[r²SCAN with HSE06 band edges] Ba3MgSb2O9 [P63/mmc], nickel dopant on a magnesium site, in the growth that favours it most: formation energy at the VBM for charge state +1 = -0.93 eV, formation energy at the VBM for charge state 0 = 0.00 eV, formation energy at the VBM for charge state -2 = 8.84 eV
[r2SCAN] Ir2CrGa [P4/mmm], recoil-free γ-ray resonance absorption by iridium-193: QS(Ir) = 2.62 mm/s, electric field gradient Vzz at Ir = 17.0 ×10²¹ V/m², ηQ(Ir) = 0.00
[r2SCAN] Rh2Ir [I4/mmm], recoil-free γ-ray resonance absorption by iridium-193: QS(Ir) = 0.20 mm/s, electric field gradient Vzz at Ir = 1.31 ×10²¹ V/m², ηQ(Ir) = 0.00
[r2SCAN] Ti2IrIn [P4/mmm]: electric field gradient Vzz at Ir = -4.68 ×10²¹ V/m², ηQ(Ir) = 0.00
[r²SCAN+rVV10] Cu2VS4 [P-42m]: shortest V–S bond length = 2.17 Å, shortest Cu–S bond length = 2.26 Å
[r2SCAN] Sc8PdAu2 [C2/m]: electric field gradient Vzz at Au = -18.6 ×10²¹ V/m², ηQ(Au) = 0.33
[r2SCAN] YNiO3 [R-3c]: spin-wave exchange stiffness D = 561 meV Å², exchange stiffness A = 4.3 pJ/m
[HSE06+D3] hcp Dy: cell volume per atom = 30.5 Å^3/atom; vs experiment: volume 31.53 Å³/atom (49 K, diffraction)
[r²SCAN+rVV10 with HSE06 band edges] body-centered cubic Mo (100) contact on rhombohedral GeTe (11-20) (remark: this method failed a lab check: a barrier's change between two metals on one substrate): ΦBp = -0.07 eV
[r²SCAN with HSE06 band edges] dolomite CaMg(CO3)2 [R-3], Ca on Mg's site, in the growth that favours it most (remark: further charges may be stable): formation energy at the VBM for charge state 0 = 0.37 eV
[r²SCAN with HSE06 band edges] RbHfF5 [Cmce], Ta on Hf's site: unpaired electron count at charge -1 = 2
[r²SCAN with HSE06 band edges] LaSiBO5 [P31], nitrogen dopant on an oxygen site, site 3a at 0.33 0.14 0.31, in the growth that favours it most: energy of defect formation with the Fermi level at the gap centre = 1.23 eV
[r2SCAN] HfTi2ZnN [P4/mmm]: 12 component of the elastic stiffness tensor in Voigt notation = 172 GPa, 66 component of the elastic stiffness tensor in Voigt notation = 65.5 GPa
[HSE06 with spin–orbit coupling] BaNiN3 [C2/m], electron carriers: absolute Seebeck coefficient S(T = 600 K) at doping level N = 1e+18 cm⁻³ = -751 uV/K, absolute Seebeck coefficient S(T = 600 K) at doping level N = 1e+19 cm⁻³ = -552 uV/K, absolute Seebeck coefficient S(T = 600 K) at doping level N = 1e+20 cm⁻³ = -355 uV/K, absolute Seebeck coefficient S(T = 600 K) at doping level N = 1e+21 cm⁻³ = -166 uV/K
[r²SCAN+rVV10] Sb (0001) on top of MoO2 (010): contact angle = 63 °
[HSE06 with spin–orbit coupling] BaAuSe3 [P21/m], holes: absolute Seebeck coefficient S(T = 300 K) at doping level N = 1e+18 cm⁻³ = 0 uV/K, absolute Seebeck coefficient S(T = 300 K) at doping level N = 1e+19 cm⁻³ = 0 uV/K, absolute Seebeck coefficient S(T = 300 K) at doping level N = 1e+20 cm⁻³ = 0 uV/K, absolute Seebeck coefficient S(T = 300 K) at doping level N = 1e+21 cm⁻³ = -4 uV/K
[r2SCAN] Y3NiIr2In3 [P-62m]: electric field gradient Vzz at Ir = 29.1 ×10²¹ V/m², ηQ(Ir) = 0.00, magnitude of e²qQ/h at the Ir site = 575 MHz, max. NQR freq. (Ir) = 287 MHz
[r2SCAN] LaTa7O19 [P-6c2], at 300 K: percent 4-phonon contribution to τ⁻¹ of heat-carrying phonons = 26
[r²SCAN+rVV10] honeycomb Li2IrO3: cell volume per atom = 8.8 Å^3/atom
[r²SCAN with spin–orbit coupling] Ni7RhPt2 [P-1]: rhodium orbital moment m_orb for the [1 0.17 −0.26] spin direction = 0.019 μ_B, platinum orbital moment m_orb for the [1 0.17 −0.26] spin direction = 0.051 μ_B, rhodium orbital moment m_orb for the [1 −0.05 0.95] spin direction = 0.035 μ_B, platinum orbital moment m_orb for the [1 −0.05 0.95] spin direction = 0.071 μ_B
[r²SCAN with HSE06 band edges] LN-type ZnTiO3, lithium dopant on a zinc site, in the growth that favours it most: energy of defect formation with the Fermi level at the gap centre = 0.10 eV
[r²SCAN with spin–orbit coupling] Co3Al2Si [P4/mmm]: anisotropy constant K = -0.044 MJ/m³, MCA energy = -0.0061 meV per magnetic atom
[r2SCAN] TlIrF6 [R-3], 193Ir Mössbauer spectrum: QS(Ir) = 6.21 mm/s, electric field gradient Vzz at Ir = 40.2 ×10²¹ V/m², ηQ(Ir) = 0.09
[r2SCAN] Sr2InOsO6 [P21/c]: electric field gradient Vzz at Os = 1.05 ×10²¹ V/m², ηQ(Os) = 0.69, magnitude of e²qQ/h at the Os site = 21.8 MHz, max. NQR freq. (Os) = 11.8 MHz